Computed values

| Formula | Space group | Functional | V_MLIP (MLIP-relaxed geometry, not DFT-relaxed) [A^3/atom] | Formation energy from a machine-learning potential on its own relaxed structure without DFT relaxation [eV/atom] | Machine-learned force field energy above the hull of competing phases (MLFF-optimised geometry, not optimised by DFT) [meV/atom] | expt. |
|---|---|---|---|---|---|---|
| titanium arsenide (TiAs) | Fm-3m | a learned potential, on a structure that the potential relaxed and DFT didn't | 17.17 | -0.888 | 98 | TiAs (P63/mmc): formation enthalpy = -35.8 kcal/mol (298 K) |
| silver pyrosulfate (Ag2S2O7) | C2/c | a learned potential, on a structure that the potential relaxed and DFT didn't | 13.01 | -1.168 | 8 | - |
| NaSrPbBiTeSe3 | Pmmm | a learned potential, on a structure that the potential relaxed and DFT didn't | 28.65 | -0.987 | 76 | - |
| SmRu2AlB | Cmcm | a learned potential, on a structure that the potential relaxed and DFT didn't | 16.23 | -0.414 | 139 | - |
| Ba3H5 | Pbam | a learned potential, on a structure that the potential relaxed and DFT didn't | 19.41 | -0.520 | 59 | - |
| Al2B4C | P-3 | a learned potential, on a structure that the potential relaxed and DFT didn't | 9.46 | 0.145 | 289 | - |
| MnCo2Ga4 | P4/mmm | a learned potential, on a structure that the potential relaxed and DFT didn't | 13.57 | -0.227 | 61 | - |
| ReCo2B | Cmcm | a learned potential, on a structure that the potential relaxed and DFT didn't | 9.96 | -0.149 | 39 | - |
| Ti4Cd3B6 | P-6m2 | a learned potential, on a structure that the potential relaxed and DFT didn't | 11.84 | -0.738 | 2 | - |
| KCo2PS | I4mm | a learned potential, on a structure that the potential relaxed and DFT didn't | 17.32 | -0.647 | 172 | - |
| Ta2ReCo5B2 | Cmmm | a learned potential, on a structure that the potential relaxed and DFT didn't | 11.03 | -0.292 | 86 | - |
| CdHf2O5 | P-1 | a learned potential, on a structure that the potential relaxed and DFT didn't | 13.03 | -3.188 | 69 | - |
| Sc3B4C | Cmmm | a learned potential, on a structure that the potential relaxed and DFT didn't | 10.93 | -0.765 | 56 | - |
| Co2InSe2 | I4/mmm | a learned potential, on a structure that the potential relaxed and DFT didn't | 19.23 | -0.236 | 167 | - |
| MgFe3Cu2Al4 | P4/mmm | a learned potential, on a structure that the potential relaxed and DFT didn't | 12.67 | -0.220 | 19 | - |
| KNaTiReO6 | F-43m | a learned potential, on a structure that the potential relaxed and DFT didn't | 11.41 | -2.289 | 60 | - |
| Hf2WMo2Tc2Zn | P4/mmm | a learned potential, on a structure that the potential relaxed and DFT didn't | 16.38 | -0.161 | 100 | - |
| Sc2B3C | Imm2 | a learned potential, on a structure that the potential relaxed and DFT didn't | 9.33 | -0.797 | 15 | - |
| Rh2Sb2Se5 | Cm | a learned potential, on a structure that the potential relaxed and DFT didn't | 23.68 | -0.250 | 252 | - |
| lithium chromium oxide (LiCrO2) | C2/c | a learned potential, on a structure that the potential relaxed and DFT didn't | 8.43 | -2.348 | 48 | LiCrO2 (R-3m): volume = 8.76 Å³/atom (diffraction) |
| Y4Mn3Ga5 | R-3m | a learned potential, on a structure that the potential relaxed and DFT didn't | 19.38 | -0.423 | 122 | - |
| Ag2SrAs2O7 | C2 | a learned potential, on a structure that the potential relaxed and DFT didn't | 14.65 | -1.587 | 31 | - |
| Co7Zn | Fm-3m | a learned potential, on a structure that the potential relaxed and DFT didn't | 11.13 | 0.038 | 59 | - |
| Al2Sn3N4 | Pm | a learned potential, on a structure that the potential relaxed and DFT didn't | 18.30 | -0.336 | 397 | - |